First-principles data

Compound & Symmetry & Case & measured & Theory & Result \\
\hline
orthorhombic Ti$_{3}$Be$_{2}$Si$_{3}$ (131) surface & Cmcm, orthorhombic & - & - & DFT (r2SCAN) & E$_{vac}$ − E$_{F}$ 4.42 eV \\
Sc5SiTe5 & C2/m & (001) surface & - & r2SCAN+rVV10 & E$_{vac}$ − E$_{F}$ 4.56 eV \\
cubic TlIn$_{3}$Bi$_{4}$ & P$\bar{4}$3m, cubic & no spin & - & r2SCAN+rVV10 & bulk elastic modulus 32 GPa \\
monoclinic As$_{2}$TeSe$_{2}$ & C2/m, monoclinic & - & - & r2SCAN+rVV10 & net magnetization 0.00 μ_B/atom \\
tetragonal Li$_{2}$HgSiO$_{4}$ & I$\bar{4}$2m, tetragonal & - & - & derived from VASP (r2SCAN) and from the RPA on formation and cohesion (on r2SCAN's orbitals) & ΔE$_{f}$(RPA) − ΔE$_{f}$(DFT) -0.039 eV per atom \\
wurtzite CdTe & P63mc & - & CdTe (F-43m): shear modulus 13.9 GPa (polycrystal); CdTe (cubic, F-43m): Young's modulus 36.52 GPa & DFT (r2SCAN) & shear modulus 14 GPa; tensile modulus 37 GPa \\
orthorhombic Co$_{5}$Ge & Cmmm, orthorhombic & - & - & DFT (r2SCAN) & ρ 8.97 g/cm3; formation energy with respect to competing phases 69 meV atom⁻¹; cohesion energy 4.55 eV per atom; total density of states (TDOS) at E$_{F}$ 0.60 per eV per atom \\
ScGa(BO3)2 & R-3 & - & - & G0W0 with spin-orbit coupling & theoretical E$_{gap}$ 7.82 eV \\
orthorhombic Mg$_{2}$OsH$_{4}$ (100) surface & Cmcm, orthorhombic & - & - & r2SCAN+rVV10 & specific surface energy 1.02 J/m² \\
monoclinic zirconium trisulphide & P2$_{1}$/m, monoclinic & - & - & r2SCAN+rVV10 & shear modulus 26 GPa; tensile modulus 65 GPa \\
hexagonal lithium strontium orthophosphate & P6$_{1}$, hexagonal & - & - & diffusion Monte Carlo on cohesion (with LDA's fixed nodes) & E$_{coh}$ (DMC) 5.47 eV per atom \\
tetragonal Ru$_{4}$Pt$_{3}$ & I4/mmm, tetragonal & - & - & DFT (r2SCAN) & net magnetization 0.00 μ_B/atom \\
Li3AlH6 & R-3 & - & formation enthalpy -0.3094 eV/atom (least negative of the experimental literature values in a review) & DFT (r2SCAN) & E$_{form}$ -0.34 eV per atom \\
orthorhombic LiV$_{2}$O$_{5}$ & Pmn2$_{1}$, orthorhombic & - & - & r2SCAN+U & shear modulus 31 GPa; tensile modulus 79 GPa \\
cubic Cd$_{3}$ZnSe$_{4}$ & P$\bar{4}$3m, cubic & - & - & G0W0 with spin-orbit coupling & theoretical E$_{gap}$ 1.77 eV \\
orthorhombic Ni$_{2}$HfSi & Pnma, orthorhombic & - & - & DFT (r2SCAN) & volume 13.3 Å³ per atom \\